First-principles data

| Compound | Space group | Case | Functional | Remark | Result | expt. |
|---|---|---|---|---|---|---|
| cubic double perovskite strontium aluminum tantalate | - | - | QSGW with the vertex | - | E_g (QSGW with vertex corrections) 6.65 eV; minimum direct band gap from QSGW with vertex corrections 6.65 eV | - |
| CuAuSn | I4/mmm | (110) surface | r2SCAN | - | WF 4.48 eV | - |
| Ba2MgGe2O7 | P-421m | - | r2SCAN | - | volume per atom 16.3 Å³ per atom | - |
| Cu2MgO4 | I4_1/a | - | r2SCAN | - | volume per atom 9.6 Å³ per atom | - |
| ZnFeCrO4 spinel | Imma | - | r²SCAN+rVV10 | - | calculated band-gap energy 0.64 eV | - |
| Ag2SnTe3 | Cc | - | r2SCAN | - | ρ 5.91 g/cc; decomposition energy (negative if stable) -3 meV/atom; cohesive energy per atom 2.80 eV/atom | - |
| Fe2O(BO3) warwickite | P2_1/c | - | r²SCAN+U | - | shear modulus 57 GPa; Young's modulus 153 GPa | - |
| Sc2Rh5Si | Cmmm | - | r2SCAN | - | volume per atom 14.5 Å³ per atom | - |
| Ca3Zr2O7(100) surface | Cmcm | - | r²SCAN+rVV10 | about 1.8 eV more on a face of like energy; the crystal distorts in a learned potential | semilocal EA 0.85 eV; semi-local DFT ionization potential (IP) 4.90 eV | - |
| dimolybdenum carbide (Mo2C) | Pbcn | - | r2SCAN | - | shear modulus 156 GPa; Young's modulus 401 GPa | shear modulus = 139 GPa (ultrasonic pulse-echo), Young's modulus = 351 GPa (ultrasonic pulse-echo) |
| zirconium tetraiodide (ZrI4) | P2/c | - | HSE06 | - | calculated band-gap energy 2.58 eV | - |
| In2SnS | I-42d | - | r²SCAN+rVV10 | - | ρ 5.17 g/cc; decomposition energy (negative if stable) 80 meV/atom; cohesive energy per atom 3.24 eV/atom | - |